compound & space group & system & method & remark & result & lab value \\
\hline
manganese dihydride & Fm$\bar{3}$m, cubic & - & r2SCAN meta-GGA & - & volume 6.2 Å³/atom & - \\
rhombohedral caesium germanium bromide & R3m, rhombohedral & start: r²SCAN & GW (G₀W₀@r2SCAN) & - & computed E$_g$ 2.20 eV & - \\
Nb$_2$CP MAX phase & - & - & GGA-PBE & - & ρ 6.94 g/cm3; formation energy with respect to competing phases -12 meV per atom; atomisation energy per atom 7.14 eV/atom; D(E$_F$) 0.35 per eV per atom & density 7.09 g/cm³ (theoretical density from lattice parameters) \\
Co$_2$BeB$_2$ & P4/mbm, tetragonal & - & r2SCAN meta-GGA & - & total magnetic moment per atom 0.36 μB/atom & - \\
V$_2$SBrCl & P$\bar{3}$m1, trigonal & - & r2SCAN+rVV10 & - & formation energy per atom -1.39 eV/atom & - \\
Zr$_2$Fe$_3$Al & R$\bar{3}$m, rhombohedral & double counting: fixed, kelvin: 600 & PBEsol+DMFT at 600 K with a fixed double counting & - & smaller of the magnetic-ion shares of the valence and conduction band edge states in DMFT, taken as 0 when no gap exists or a wide band sets it 0.0 % & - \\
Cu2(CO3)Br2 & C2 & - & HSE06 hybrid DFT & - & formation energy per atom -0.82 eV/atom & - \\
CsPt$_2$O$_3$ & R$\bar{3}$m, rhombohedral & - & DD-r2SCANH with spin-orbit coupling & - & computed E$_g$ 2.22 eV & - \\
Ca2MnTcO6 & C2/m & - & r2SCAN meta-GGA & - & site magnetic moment (max.) 2.41 μ_B; magnetization 0.00 T; energetic preference for ferromagnetism over the lowest-lying alternative ordering -96 meV per magnetic atom & - \\
He2FeSiF6 & I4/mmm & - & r2SCAN+U & - & total magnetic moment per atom 0.00 μB/atom & - \\
sodium manganese dioxide & Cmmm, orthorhombic & - & a study of an altermagnet's splitting in HSE06 (with r2SCAN's k-mesh correction) & from a coarse k-mesh & mean AM spin splitting at the HSE06 level 0.062 eV & - \\
Hf$_2$FeSi$_2$ & Immm, orthorhombic & - & r2SCAN meta-GGA & - & site magnetic moment (max.) 2.12 μ_B; magnetization 0.00 T; absolute spin polarisation at the Fermi level 0.0 %; energetic preference for ferromagnetism over the lowest-lying alternative ordering -54 meV per magnetic atom & - \\
Cr(SO4)F & P4/n & - & r2SCAN+U & - & site magnetic moment (max.) 2.42 μ_B; magnetization 0.00 T; energetic preference for ferromagnetism over the lowest-lying alternative ordering -15.6 meV per magnetic atom & - \\
Mn$_2$CrSbO$_6$ & P2$_1$/c, monoclinic & - & r2SCAN+U & - & ρ 5.92 g/cm3; formation energy with respect to competing phases 25 meV per atom & - \\
Eu$_2$NiCuAs$_2$ & Pc, monoclinic & - & r2SCAN meta-GGA & - & total magnetic moment per atom 2.23 μB/atom & - \\
AuTe2Cl & Cmcm & - & r2SCAN+D4 & - & volume 26.9 Å³/atom & volume 26.16 Å³/atom (diffraction) \\
Ba$_3$Ir(CN)$_3$ & P6$_3$/m, hexagonal & - & r2SCAN meta-GGA & - & total magnetic moment per atom 0.00 μB/atom & - \\
Hg$_3$(AsO$_4$)I & R3, rhombohedral & - & HSE06+D3 & - & total magnetic moment per atom 0.00 μB/atom & - \\
CuTa$_3$Se$_6$ & Cmc2$_1$, orthorhombic & - & r2SCAN meta-GGA & - & formation energy per atom -0.84 eV/atom & - \\
NaLuO$_2$ & R$\bar{3}$m, rhombohedral & - & an estimate of Ce³⁺'s light (PBEsol ΔSCF and a learned potential's force constants, scaled to measurement) & - & estimated Ce³⁺ 5d→4f emission energy 2.58 eV & - \\
Cs$_2$NaTaTe$_4$ & I$\bar{4}$2m, tetragonal & - & r2SCAN+rVV10 & - & computed E$_g$ 1.60 eV & - \\
K$_4$SeS$_2$ & R$\bar{3}$m, rhombohedral & gap: G0W0, wavelength: 589, thickness: 500 & r2SCAN+rVV10 with independent particles and G0W0's gap, at long wavelengths & - & long-wavelength refractive index (IPA) 1.93; zero-frequency birefringence at the independent-particle level 0.569 & - \\
NaLaTa$_2$O$_7$ & I$\bar{4}$m2, tetragonal & - & r2SCAN meta-GGA & - & total magnetic moment per atom 0.00 μB/atom & - \\
RbCeSe$_2$ & R$\bar{3}$m, rhombohedral & - & r2SCAN+rVV10 & - & bulk modulus K 37 GPa & - \\
K$_2$LaBiTe$_4$ & P2/m, monoclinic & - & a calculation of effective masses (r2SCAN on HSE06's structure, without spin-orbit coupling) & - & abs(E$_v$↑ − E$_v$↓) 0.00 eV & - \\
manganese trifluoride & C2/c, monoclinic & - & r2SCAN+U fit to orders, mean field & - & mean-field estimate of the Curie point from J$_{ij}$ fitted to spin-configuration energies 216 K & - \\
La$_2$PtSe$_4$ & I$\bar{4}$2d, tetragonal & - & GGA-PBEsol & - & ρ 6.36 g/cm3 & - \\
Nb$_4$C$_2$N & P2/c, monoclinic & - & r2SCAN meta-GGA & - & total magnetic moment per atom 0.00 μB/atom & - \\
KO3 & Cmcm & - & r2SCAN meta-GGA & - & ρ 2.16 g/cm3; formation energy with respect to competing phases 47 meV per atom; atomisation energy per atom 3.01 eV/atom & - \\
FeSbSe & Pmn2$_1$, orthorhombic & - & r2SCAN meta-GGA & - & ρ 7.53 g/cm3; formation energy with respect to competing phases 128 meV per atom; atomisation energy per atom 3.39 eV/atom; D(E$_F$) 0.05 per eV per atom & FeSbSe (arsenopyrite type, P21/c): density 7.65 g/cm³ (298 K, X-ray density) \\
KCuZnF$_6$ & Imma, orthorhombic & - & r2SCAN meta-GGA & - & ρ 3.61 g/cm3; atomisation energy per atom 3.60 eV/atom & - \\
NaGaSeS & Cc, monoclinic & - & HSE06 hybrid DFT & - & computed minimum vertical gap between the valence and conduction bands 3.27 eV & - \\